Calculated properties

Q: What does mTASK give for tetragonal gold copper aluminum selenide (AuCuAl2Se4) (space group No. 82) (under +2.25% shear between [100] and [001])?
A: The calculated smallest direct gap is 1.843 eV.

Experimentally, unstrained ZnSnO3 (R3c) has a band gap of 3.4 eV.
Q: What does PBEsol give for ZnSnO3 (space group R3c) (on the lattice of CdSnO3)?
A: The calculated smallest direct gap is 0.665 eV.

Measurements on Al0.5In0.5N (alloy, wurtzite, P63mc) find an optical gap of 2.56 eV (film, sputtered on sapphire, degenerate n-type 10^20-10^21 cm-3, Burstein-Moss shifted).
Task: estimate the r2SCAN result for rhombohedral indium aluminum nitride (InAlN2) (space group No. 160) (+1.6% biaxial strain parallel to (10-10), zero out-of-plane strain).
Answer: calculated smallest direct gap 1.061 eV

Task: estimate the HSE06 result for monoclinic Sr6Se3TeS2 (space group No. 12) (cell parameters taken from Ba6Se3TeS2).
Answer: calculated smallest direct gap 3.121 eV

Q: What does TM give for trigonal magnesium zinc sulfide (Mg2ZnS3) (space group No. 164)?
A: The calculated smallest direct gap is 2.420 eV.

Q: What does r2SCAN give for HfGeO4 (space group Pmmm)?
A: The calculated smallest direct gap is 1.881 eV.

Task: estimate the HSE06 result for rhombohedral MgLu2GeO6 (space group No. 146) (+2.4% biaxial strain parallel to (0001)).
Answer: calculated smallest direct gap 5.561 eV

Q: What does HSE06 give for Cs2KGaF6 (space group Fm-3m)?
A: The calculated smallest direct gap is 8.489 eV.

Task: estimate the HSE06 result for orthorhombic Cd2Zn3S3Se2 (space group No. 44) (+3% biaxial strain parallel to (010)).
Answer: calculated smallest direct gap 1.974 eV

Q: What does LDA give for Ca4Mg2SbAsBi2 (space group Cm)?
A: The calculated smallest direct gap is 0.684 eV.

Q: What does AK13 give for germanium-III?
A: The calculated smallest direct gap is 0.915 eV.

Task: estimate the HSE06 result for rhombohedral InSbGeTe4 (space group No. 160) (-2% biaxial strain parallel to (0001)).
Answer: calculated smallest direct gap 1.034 eV

In the lab, unstrained CuInS2 (chalcopyrite, I-42d) shows a band gap of 1.53 eV (single crystal, 300 K, spectroscopic ellipsometry).
Task: estimate the GW (G0W0@HSE06) result for roquesite (copper indium sulfide) (+3% biaxial strain parallel to (001), zero out-of-plane strain).
Answer: calculated smallest direct gap 0.898 eV

Q: What does HSE06+D3 give for Au2N2C2SO (space group Pm) (+1% biaxial strain in the (001) plane)?
A: The calculated smallest direct gap is 3.350 eV.

Q: What does rVV10 give for orthorhombic SiSSe (space group No. 65) (pressure: 4 GPa)?
A: The calculated smallest direct gap is 1.616 eV.

Task: estimate the TASK result for triclinic Ag2NbAsO6 (space group No. 2).
Answer: calculated smallest direct gap 3.096 eV

As measured, Bi2S3 (Pnma) has a smallest direct gap of 1.7 eV (electrodeposited film).
Q: What does GW (G0W0@r²SCAN) give for bismuthinite (bismuth sulfide) (space group No. 62) (-0.75% biaxial strain parallel to (100))?
A: The calculated smallest direct gap is 1.889 eV.

Q: What does PBE0 give for tetragonal silver cadmium indium sulfide (AgCd2InS4) (space group No. 121) (pressure: 6 GPa)?
A: The calculated smallest direct gap is 2.566 eV.

Task: estimate the DD-RSH-CAM result for monoclinic La4Se5S (space group No. 6).
Answer: calculated smallest direct gap 1.727 eV

Q: What does vdW-DF3-opt2 give for CsRb2Na3Bi2 (space group R-3m) (remark: doubtful: the gap is so narrow that the bands may be crossed or inverted)?
A: The calculated smallest direct gap is 0.134 eV.

Task: estimate the HSE06 result for monoclinic GaSb4As5 (space group No. 8).
Answer: calculated smallest direct gap 1.530 eV

Task: estimate the GW (G0W0@HSE06) result for orthorhombic potassium sodium chloride (K3NaCl4) (space group No. 65).
Answer: calculated smallest direct gap 8.438 eV

As measured, unstrained As2Se3 (phase not stated) has a smallest direct gap of 2.2 eV (single crystal, optical absorption and photoconduction).
Task: estimate the rev-vdW-DF2 result for As2Se3 (space group R-3m) (+3.6% biaxial strain in the (0001) plane, other dimensions held) (remark: doubtful: the gap is so narrow that the bands may be crossed or inverted).
Answer: calculated smallest direct gap 0.140 eV

Task: estimate the HSE06 result for orthorhombic yttrium gallium nitride (Y4GaN5) (space group No. 71) (cell parameters taken from Sc4GaN5).
Answer: calculated smallest direct gap 1.395 eV